Computed values

intermetallic Mg6InSn in P4/mmm by optB88-vdW -> cell volume per atom 22 Å^3/atom
Pb2Sn2SeTe3 in R3m, biaxial ε_∥ = +0.5%, (0001) plane by MACE-MPA-0 (machine-learned potential) -> cell volume per atom 33 Å^3/atom
Sn2PtSe6 (tin platinum selenide) in P-31m, biaxial ε_∥ = -0.75%, (0001) plane by rVV10 -> cell volume per atom 26 Å^3/atom
Y2IrSi (yttrium iridium silicide) in Amm2 by HSE06 hybrid DFT -> cell volume per atom 22 Å^3/atom
KC (potassium carbide) in Immm by PET-OMat-S (machine-learned potential) -> cell volume per atom 27 Å^3/atom; vs expt.: KC (C2/m): volume = 32.07 Å³/atom (diffraction)
MnCN2 in P-6m2 by AM05 -> cell volume per atom 11 Å^3/atom
Y2GaGe (yttrium gallium germanide) in Amm2 by r2SCAN meta-GGA -> cell volume per atom 23 Å^3/atom
YVO4 in P2/c by PET-OMat-S (machine-learned potential) -> cell volume per atom 12 Å^3/atom; vs expt.: YVO4 (I41/amd): volume = 13.28 Å³/atom (diffraction)